Computed values

HSE06@PBE run on MoSeTe [P-3m1] finished: theoretical lowest direct bandgap = 1.768 eV
PBE0@PBE run on 6H-ZnS [P63mc] finished: theoretical lowest direct bandgap = 3.947 eV [measured: band gap = 3.84 eV (6H)]
PBE+D3 run on Bi2Te3 [R-3m] finished: theoretical lowest direct bandgap = 0.289 eV [measured: smallest direct gap = 0.18 eV]
HSE03 run on Al3InN4 [Cm] finished: theoretical lowest direct bandgap = 3.257 eV
HSE06@PBE run on RbCsCl2(110) slab [P4/mmm], slab thickness = 10.1 Å finished: theoretical lowest direct bandgap = 5.817 eV
PBE run on beta-GaInO3(100) slab, slab thickness = 6.4 Å finished: theoretical lowest direct bandgap = 2.072 eV [measured: bulk GaInO3 (β-Ga2O3 type, C2/m): band gap = 3.3 eV (approximate)]
HSE06@PBE run on Cd5S4Se [R3m], (11-20) surface, 4.2 Å film finished: theoretical lowest direct bandgap = 2.904 eV
HSE06@PBE run on α-MoO3 finished: theoretical lowest direct bandgap = 4.266 eV [measured: MoO3 (orthorhombic alpha-MoO3, Pnma): smallest direct gap = 3.2 eV (nanostructure, diffuse reflectance spectroscopy)]
vdW-DF run on Cd4MgSe2Te3(100) slab [I-4m2], slab thickness = 9.0 Å finished: theoretical lowest direct bandgap = 1.638 eV
HSE06@PBE run on Ga2AlSb3 [I-4m2], (100) surface, 4.4 Å film finished: theoretical lowest direct bandgap = 1.586 eV
revPBE run on LiNaAsPN4(100) slab [I-4], slab thickness = 9.9 Å finished: theoretical lowest direct bandgap = 1.291 eV
HSEsol run on zinc-blende CdS finished: theoretical lowest direct bandgap = 1.911 eV [measured: band gap = 2.42 eV (sphalerite, 298 K)]
PBE run on GaAl3PAs3 [R3m], (11-20) surface, 6.0 Å film finished: theoretical lowest direct bandgap = 0.420 eV
HSE06 run on MgCdS2 [P3m1], (11-20) surface, 8.2 Å film finished: theoretical lowest direct bandgap = 3.483 eV
PBE run on GaAl2B3N3P3(10-10) slab [P31m], slab thickness = 4.8 Å finished: theoretical lowest direct bandgap = 1.564 eV
HSE06@PBE run on NbGaO4 [C2/m] finished: theoretical lowest direct bandgap = 5.843 eV